| crystal | space group | lab value | method | result |
|---|---|---|---|---|
| Mg2Ir5AlB2 | P4/mbm | - | r²SCAN | density 13.66 g/cm³; energy above competing phases -55 meV/atom; cohesive energy 6.17 eV/atom; states at Fermi level 0.25 per eV per atom |
| TlAlTe$_2$ | No. 119 | - | GGA-PBE | computed least direct gap 0.94 eV |
| IrS2 | Pbcn | IrS2 (Pnma): formation enthalpy = -140 kJ/mol (298 K, thermochemical tables) | r²SCAN | formation energy -0.41 eV per atom |
| CsV$_3$Bi$_4$Sb | No. 191 | - | r²SCAN | density 7.63 g/cm³; energy above competing phases 3 meV/atom; cohesive energy 3.17 eV/atom; states at Fermi level 0.40 per eV per atom |